First-principles data

Within HSE06 hybrid DFT, NaCe2N3 (Immm, #71) is found to have a calculated lowest direct bandgap of 2.47 eV.
Li2BiSbO6 (C2, #5) was studied in r2SCAN meta-GGA (remark: without LO-TO splitting), where its ω_max(Γ) equals 641 cm-1.
In experiments on CeO2 (Fm-3m), the volume is 13.18 Å³/atom (298 K, diffraction). ceria (CeO2) (Fm-3m, #225) was studied in r²SCAN+rVV10, where its cell volume per atom equals 13.3 Å³/atom.
Ag2Te3 (C2, #5) was studied in HSE06 hybrid DFT, where its calculated band gap equals 0.93 eV.
AgScS2 (Fd-3m, #227) was studied in r2SCAN meta-GGA, where its formation energy equals -1.40 eV per atom.
NbRuPt4Si (P4/mmm, #123) was studied in r2SCAN meta-GGA, where its crystal density equals 15.56 g cm⁻³, its signed distance to the hull of all other phases (positive above) equals -25 meV per atom, its cohesive energy per atom equals 6.43 eV per atom and its DOS at EF equals 0.51 per eV per atom.
LiYPtSn (F-43m, #216) was studied in r2SCAN meta-GGA, where its crystal density equals 9.03 g cm⁻³, its signed distance to the hull of all other phases (positive above) equals -38 meV per atom and its cohesive energy per atom equals 4.65 eV per atom.
Within DFT (PBEsol), MgCoGe (P4/nmm, #129) is found to have a formation energy of -0.33 eV per atom.
PbGeS2 (Pmc21) was studied in r²SCAN+rVV10, where its net magnetic moment μ equals 0.00 μB per atom.
Within r²SCAN with independent particles and HSE06's gap, where absorption reaches 1 per μm, GeS2 (Pbam) (gap: HSE06, wavelength: 589, thickness: 500) (remark: 0.36 eV above the gap) is found to have a photon energy at α = 1 × 10⁴ cm⁻¹ of 2.77 eV.
MgP2O6 (P43212, #96) was studied in r2SCAN meta-GGA, where its net magnetic moment μ equals 0.00 μB per atom.
Experiment gives RbH2PO4 (I-42d) a formation enthalpy of -1569.7 kJ/mol, or -2.0336 eV/atom (298 K). ferroelectric RbH2PO4 (Fdd2, #43) was studied in r²SCAN+rVV10, where its formation energy equals -1.99 eV per atom.
Li2MoF5 (C2/m, #12) was studied in r²SCAN+U, where its formation energy equals -2.91 eV per atom.
RbCl5 (Cm, #8) was studied in r²SCAN+rVV10, where its crystal density equals 2.40 g cm⁻³, its signed distance to the hull of all other phases (positive above) equals 35 meV per atom and its cohesive energy per atom equals 2.13 eV per atom.
Within r2SCAN meta-GGA, LiPt2Al4 (R-3m, #166) is found to have a net magnetic moment μ of 0.00 μB per atom.
Within PBEsol, harmonic, K4BaBi2 (R3m, #160) (element: Ba) is found to have a lowest ω_opt(Γ) (PBEsol, negative if imaginary) of 36 cm-1, an ω_max(Γ) (PBEsol, no NAC) of 132 cm-1, a lowest cell-doubling zone-boundary phonon frequency from PBEsol (imaginary frequencies given as negative) of 22 cm-1, a largest imaginary phonon frequency from PBEsol (shown as negative, 0 if none) of 0 cm-1, a highest phonon frequency calculated with PBEsol of 142 cm-1 and a PBEsol mean phonon frequency ⟨ω⟩ of 76 cm-1.